DFT results

formula	space group	system	functional	cell volume per atom [Å3/atom]	measured
NaNbO3	R3c	-	PBE	12.3	volume = 11.93 Å³/atom (84 K, diffraction)
GaAlAsP	Pmm2	3/3 SL	GFN1-xTB (tight binding)	22.3	-
Al	-	-	r²SCAN+rVV10	15.8	volume = 16.60 Å³/atom (diffraction)
Pd	-	-	PET-OMAD-S (machine-learned potential)	14.5	volume = 14.71 Å³/atom (diffraction)